Calculated properties

When indium orthoniobate (InNbO4) [Cmmm] (lattice fixed to that of BiNbO4) is calculated with HSEsol, the calculated direct band gap is 2.987 eV.
When Mo4S4SeTe3 [Cm] (-0.8% equibiaxial strain in (100)) is calculated with SevenNet-l3i5+D3(BJ) (machine-learned potential), the atomic volume is 19.8 Å³/atom.
We ran PW91 on NbMoCo4 [F-43m] (+3% uniaxial strain along [111]) and found that its D(E) averaged from about 0.2 eV below to about 0.2 eV above EF is 1.764 states/eV per atom.
We ran HSE03 on Cs2AgLaCl6 [Fm-3m] and found that its calculated direct band gap is 5.358 eV.
We ran PBE on HfSnO4 [P-4m2] and found that its atomic volume is 11.6 Å³/atom.
When GaBNP [P3m1] is calculated with SCAN, the atomic volume is 11.7 Å³/atom.
We ran r2SCAN on an ultrathin sheet of boron antimonide (BSb) and found that its conduction band minimum below the vacuum level is 4.21 eV.
When HfTiN2 [P-6m2] is calculated with r2SCAN+SOC, the D(E) averaged from about 0.2 eV below to about 0.2 eV above EF is 0.273 states/eV per atom.
When Nb2Se3Te [P3m1] is calculated with LDA, the D(E) averaged from about 0.2 eV below to about 0.2 eV above EF is 0.893 states/eV per atom.
We ran LDA on SrAgAs [P63/mmc] (+1.2% uniaxial deformation along [1-100]) and found that its energy relative to the unstrained structure is 1.055 meV/atom and its uniaxial normal stress (compression negative) is 1.367 GPa.
We ran GFN1-xTB (tight binding) on wurtzite indium monoarsenide (-1% equibiaxial strain in (0001)) and found that its atomic volume is 27.8 Å³/atom. Measurements on unstrained InAs (F-43m) find a volume of 27.79 Å³/atom (diffraction).
When platinous sulfide (PtS) [P42/mmc] (+1% equibiaxial strain in (001)) is calculated with PBEsol (remark: doubtful), the calculated bandgap energy is 0.48 eV. In experiments on unstrained PtS (P42/mmc), the optical gap is 0.8 eV (300 K, direct).